Simulation summary

Experimentally, unstrained Mg3BN3 (P63/mmc) has a volume of 12.46 Å³/atom (diffraction). Within rev-vdW-DF2, Mg3BN3 [P63/mmc] (-1.5% biaxial strain in the (0001) plane) is found to have an average volume per atom of 12.5 Å³ per atom.
cubic Ge3As4 [Fd-3m, #227] was studied in DFT-r2SCAN, where its average volume per atom equals 22.2 Å³ per atom.
monoclinic MgAg2Al2 [C2/m, #12] (at 3 gigapascals) was studied in PET-OMat-S (machine-learned potential), where its average volume per atom equals 17.2 Å³ per atom.
hexagonal Ir6Ge2Si [P-6, #174] was studied in DFT-r2SCAN, where its average volume per atom equals 14.6 Å³ per atom.
Within PET-MAD-S 1.6 (machine-learned potential), orthorhombic Li3MgLa2Pd4 [C222, #21] is found to have an average volume per atom of 19.9 Å³ per atom.
orthorhombic InAl4NAs4 [Imm2, #44] was studied in r2SCAN+SOC, where its average volume per atom equals 20.5 Å³ per atom.
rhombohedral Na3TaSSe3 [R3m, #160] was studied in DFT-PBEsol, where its average volume per atom equals 43.7 Å³ per atom.
Within r2SCAN+SOC, tetragonal Sr2SeF2 [I4/mmm, #139] is found to have an average volume per atom of 20.6 Å³ per atom.